1. ordered Mg0.4Hg0.2Zn0.4Se (space group I-4m2, tetragonal): r2SCAN+rVV10 atomic volume 25 Å^3/atom
2. Cd5OS4 (space group I-4m2, tetragonal): HSE06+D3 net spin moment 0.0 μB/atom
3. chalcopyrite CuBS2: DFT (r2SCAN) area fraction of {001} facets in the Wulff shape 0.0 %
4. RbCuTe2 (space group P4/nmm), (103) surface: r2SCAN+rVV10 γ_surf 0.3 J m⁻²
5. AcAs (space group Fm-3m, cubic): hybrid DFT (HSE06) net spin moment 0.0 μB/atom
6. RuMo17N36 (space group Cm): DFT (r2SCAN) net spin moment 0.0 μB/atom
7. Be2Ge2AsP3 (space group C2): r2SCANh heat of formation -0.3 eV atom⁻¹
8. W2TmNaO8 (space group P2/c, monoclinic): DFT (r2SCAN) heat of formation -2.8 eV atom⁻¹
9. PbLiKF6 (space group P-31c, trigonal), ion: Li, by: vacancy, directions: 1: r2SCAN (on a learned potential's structures, which DFT didn't relax again where its forces were small, with any size correction from that potential's own relaxations) migration energy for vacancy-mediated Li diffusion along the most favorable pathway 0.85 eV
10. Pt5SrSi2(100) slab (space group Immm, orthorhombic), slab: large: RPBE CO adsorption energy using the revised PBE functional of Hammer, Hansen and Nørskov -1.68 eV
11. Sn3Be8WSi4As16 (space group I-4, tetragonal): hybrid DFT (HSE06) calculated E_gap 1.2 eV
12. BaCu2V2O8 (space group I-42d): r2SCAN+U calculated smallest direct gap 1.37 eV
13. byströmite (magnesium antimonate), (100) slab: DFT (r2SCAN) adsorption energy E_ads of NH3 on a surface metal or metalloid cation -1.74 eV
14. RuSr3LiO6 (space group R-3c, rhombohedral): DFT (r2SCAN) G 57 GPa, Young's modulus of elasticity 144 GPa
15. GaPdY2 (space group P2_1/m, monoclinic): DFT (r2SCAN) bulk elastic modulus 74 GPa
16. TaInSr2O6 (space group I4/m, tetragonal): hybrid DFT (HSE06) calculated E_gap 5.9 eV [experimental value: TaInSr2O6 (P21/c): band gap 3.84 eV (powder, diffuse reflectance)]
17. Ag2ZnSiTe4 (space group I-4): DFT (r2SCAN) clamped-ion permittivity ε∞ computed with the r2SCAN functional 9.25
18. lithium niobate-type zinc metagermanate: DFT (r2SCAN) heat of formation -1.7 eV atom⁻¹
19. SnAlFe (space group I4mm, tetragonal): DFT (r2SCAN) maximum local moment m_max 1.82 μB, net magnetization 0.00 T, absolute spin polarisation at the Fermi level 0.00 %, energy gain of the FM state over the most stable alternative spin configuration -54 meV per magnetic atom
20. ordered Mg0.2Hg0.8Te (space group P3m1, trigonal): r2SCAN+rVV10 G 13 GPa, Young's modulus of elasticity 34 GPa
21. Nb10C7(151) slab (space group C2/m, monoclinic): RPBE DFT (RPBE) adsorption energy for H* -0.967 eV
22. ordered Hg0.4Cd0.6Se0.2S0.8 (space group I-4m2, tetragonal), tin at the sulfur position: the study of a defect (r2SCAN+rVV10, along one configuration coordinate) full width at half maximum of the defect emission at 300 K 0.33 eV, Huang-Rhys factor of the defect 22.5
23. Rh4HfMg3(100) slab (space group P4/mmm, tetragonal): DFT (r2SCAN) γ_surf 1.9 J m⁻²
24. MoPa2(103) slab (space group I4/mmm, tetragonal): DFT (r2SCAN) γ_surf 1.6 J m⁻²
25. C15 CaPt2 (space group Fd-3m), (111) surface: DFT-PBEsol work function 3.1 eV
26. SnHgAg2Te2Se2(001) slab (space group P1, triclinic): r2SCAN+rVV10 γ_surf 0.4 J m⁻²
27. beta-lithium antimonide: DFT (r2SCAN) crystallographic density Dx 3.38 g/cm³, ΔE vs. competing phases 10 meV atom⁻¹, cohesive energy (E_coh) 2.55 eV atom⁻¹ [experimental value: density 3.29 g/cm³ (β)]
28. Nd2Ir2O7 (space group Fd-3m), (110) surface: DFT (r2SCAN) γ_surf 1.5 J m⁻²
29. VBa2Se4 (space group Pnma, orthorhombic): DFT (r2SCAN) (remark: the magnetic order is undecided) net spin moment 0.1 μB/atom
30. 27R-silicon carbide (space group R3m, rhombohedral): hybrid DFT (HSE06) calculated E_gap 2.9 eV [experimental value: SiC (6H, P63mc): band gap 2.9 eV (298 K)]
31. In3BiTe2 (space group I4/mmm, tetragonal): hybrid DFT (HSE06) calculated E_gap 0.0 eV
32. Mn2BiO6 (space group P-31m, trigonal): DFT (r2SCAN) heat of formation -1.7 eV atom⁻¹